Calculated properties

rVV10 run on β-TiBr3 [P6_3/mcm], under 2 GPa finished: volume per atom = 25.7 Å³ per atom [observed: TiBr3 (R-3) at ambient pressure: volume 28.21 Å³/atom (diffraction)]
DFT-PBEsol run on Rh2TaB4 [Immm], +1.5% [001] uniaxial strain finished: volume per atom = 9.4 Å³ per atom
DFT (r2SCAN) run on ordered InP0.5Sb0.5 [C2/m] finished: volume per atom = 24.4 Å³ per atom
DFT-PBEsol run on Al2In4NSb2As3 [Pm] finished: volume per atom = 25.8 Å³ per atom
MACE-MPA-0 (machine-learned potential) run on Zr3ScAu4 [I4mm] finished: volume per atom = 19.9 Å³ per atom
DFT (r2SCAN) run on MgPb2Se3 [P-3m1], +2.4% biaxial strain in the (0001) plane finished: volume per atom = 27.1 Å³ per atom
DFT-PBEsol run on ordered Mo0.75W0.25O3 [Cm], under 6 GPa finished: volume per atom = 13.4 Å³ per atom
DFT (r2SCAN) run on CdAuAgGeTe4 [I-4] finished: volume per atom = 32.0 Å³ per atom
PBEsol+D3(BJ)-ATM run on L10 PtV finished: volume per atom = 13.5 Å³ per atom [observed: volume 14.08 Å³/atom (diffraction)]
DFT (r2SCAN) run on AlGa2PAs2 [I-4m2] finished: volume per atom = 21.9 Å³ per atom
DFT-PBEsol run on AgF [P6_3/mmc], biaxial ε∥ = -1.2%, (0001) plane finished: volume per atom = 13.4 Å³ per atom [observed: unstrained AgF (Fm-3m): volume 14.89 Å³/atom (diffraction)]
MACE-MPA-0 (machine-learned potential) run on Ti2NbFe2Pd [I4/mmm] finished: volume per atom = 14.3 Å³ per atom
hybrid DFT (HSE06) run on Lu4O [Pm-3m] finished: volume per atom = 22.8 Å³ per atom
DFT (r2SCAN) run on Ga3In2AsSb4 [R3m] finished: volume per atom = 30.0 Å³ per atom
DFT (r2SCAN) run on AlInGaBSb2As2 [Pm] finished: volume per atom = 24.5 Å³ per atom
optB88-vdW run on Nb5WC6 [P-6m2] finished: volume per atom = 11.5 Å³ per atom